Computed values

compound	symmetry	system	theory	computed minimum direct band gap [eV]	observed
Cs2Na2HfSe4	C222, orthorhombic	-	DD-PBE0	4.505	-
ordered AgAl0.5Ga0.5Te2	Pc, monoclinic	-	HSE06	1.503	-
C6H12S2	P-1, triclinic	-	vdW-DF-cx	2.260	-
β-PbO	-	(100)-plane biaxial strain: +3.6%, cell clamped out of plane	DD-RSH-CAM	3.776	unstrained PbO (P4/nmm): smallest direct gap 2.84 eV (300 K, optical absorption)
PbZn2Se2Te	P3m1, trigonal	-	SCAN	0.957	-
chalcopyrite CdGeAs2	I-42d	at 1 GPa	evGW@r2SCAN	0.591	CdGeAs2 (chalcopyrite, I-42d) at ambient pressure: band gap 0.53 eV (298 K)
C14H12Cl6Si2	P-1, triclinic	-	HSE06+D3	5.255	-
RbBrI6	R-3m	-	HLE16	1.349	-